DFT-PBEsol run on Zn2GeSiSb4 (space group I-42m) finished: K0 = 54 GPa
HISS run on TiSi5C6 (space group P3m1) finished: theoretical E_gap = 1.95 eV
DFT-HSE06 run on L10 PtNi (space group P4/mmm) finished: near-Fermi-level density of states (DOS, window half-width ≈ 0.2 eV) = 0.363 states/eV per atom, spin polarization near EF = -39.48 %, maximum atom-resolved spin moment = 1.290 μ_B [experiment: Ni0.5Pt0.5 (alloy, Fm-3m): ordered moment 0.28 μB (for Ni, magnetic diffuse neutron scattering)]
BEEF-vdW run on Ti-Cu-Zn-In compound TiCuZnIn (space group F-43m) finished: average Fermi velocity = 2.707 10⁵ m/s
SG4 run on cesium lanthanum bismuth selenide (Cs2LaBiSe4) (space group P2/m) finished: average electron effective mass = 0.32 m₀
DFT-HSE06 run on ceria (CeO2) (space group Fm-3m), biaxially strained by -1.5% in the (110) plane finished: theoretical minimum direct band gap = 3.688 eV [experiment: unstrained CeO2 (cubic fluorite, Fm-3m): smallest direct gap 3.27 eV (powder, UV-vis absorption)]
r2SCAN+SOC run on MgLi2GeSe2S2 (space group C2) finished: formation energy per atom = -1.13 eV atom⁻¹
revM11 run on c-boron nitride, applied [110]–[001] shear of +4.5% finished: theoretical minimum direct band gap = 15.16 eV [experiment: BN (hexagonal layered, P63/mmc): smallest direct gap 6.36 eV (film, 300 K, photocurrent excitation spectroscopy)]
DFT-PBEsol run on zinc hafnium sulfide (ZnHfS3) (space group R-3c) finished: atomic volume = 20.4 A^3/atom
DFT-PBEsol run on Ca2PtO4 (space group Pbam) finished: average electron effective mass = 0.99 m₀
DFT-PBEsol run on Y-Co-Al compound YCoAl5 (space group P4/mmm) finished: frequency of the lowest Γ-point optical mode (negative values denote imaginary frequencies) = 160.8 cm-1, basal-plane ρe-ph at 300 K = 7.654 μΩ-cm, ρph(300 K) along c = 21.99 μΩ-cm, electron-phonon interaction constant lambda = 0.187, electron mean free path (EMFP) at 300 K = 17.86 nm
DFT-PBEsol run on Cd4SnS3Se2 (space group Imm2) finished: theoretical E_gap = 0.00 eV